compound, space group, system, functional, computed electronic band gap [eV], expt.
Co₃SiGe, "Cm, no. 8", -, r2SCAN meta-GGA, 0.0, -
HfZrCuSi₄(001) surface, "Cmcm, no. 63", d_slab = 9.1 Å, HSE06 hybrid DFT, 0.0, -
IrCo(11-20) surface, "P-6m2, no. 187", d_slab = 4.0 Å, HISS, 0.0, -
Y3CuO6, P-1, "(110) surface, 8.6 Å film", HSE06 hybrid DFT, 2.3, -
CsRbInBiI₆, "R3, no. 146", -, DFT (PBEsol), 0.6, -
SrNiGe₂(11-20) surface, "R-3m, no. 166", d_slab = 8.0 Å, DFT (PBEsol), 0.0, -
MgLaAgSi₂, "I-4m2, no. 119", -, HSE06 hybrid DFT, 0.0, -
GaO(010) surface, "Immm, no. 71", d_slab = 7.9 Å, HSE06 hybrid DFT, 3.2, -
Mg2Zn3Al2, -, "(010) film, about 10 Å thick (on the ordered crystal's own axes)", HISS, 0.0, -
NiCuTe, -, "(001)-oriented slab, approximately 12 Å thick, indexed in the ordered unit cell, with Mn on the outermost Cu sites", HSE06 hybrid DFT, 0.0, -
La3Ga2Ge4, -, "(001) film, about 8 Å thick (on the ordered crystal's own axes)", optB88-vdW, 0.0, -
Cu₂HfSe₃, "P2₁/m, no. 11", -, HISS+SOC, 1.4, -
MgGa2SiAs4, I-42m, "(100) surface, 14.4 Å film", r2SCAN meta-GGA, 0.0, -
RuPt₈(110) surface, "I4/mmm, no. 139", d_slab = 5.9 Å, HISS, 0.0, -
MgBeSn₂As₄, "I-4, no. 82", -, vdW-DF2, 0.5, -
BaPdGa(110) surface, "P2₁3, no. 198", d_slab = 9.6 Å, vdW-DF3-opt2, 0.0, -
MgZnSe2, Pmn21, -, HLE17, 2.8, -
HfSn₄S₉Se, "Cm, no. 8", "nanosheet, layer count 1", HSEsol, 1.3, -
Ba₂TlPCl₂(11-20) surface, "P-6m2, no. 187", d_slab = 8.9 Å, PBE0@PBE, 1.9, -
Ba3Mg2, P4/mmm, -, OFR2, 0.0, -
Ga4GeSb2Te, I-42m, "(100) surface, 15.1 Å film", HISS, 0.9, -
YMnFeSi2, I-4m2, -, HSE06 hybrid DFT, 0.0, -
Fe₂Pt₃Ni(110) surface, "P4/mmm, no. 123", d_slab = 7.6 Å, r2SCAN meta-GGA, 0.0, -
SrNb2O6, Pbam, -, HSE06 hybrid DFT, 4.1, "SrNb2O6 (P21/c): band gap 4.18 eV (powder, UV-vis diffuse reflectance absorption edge)"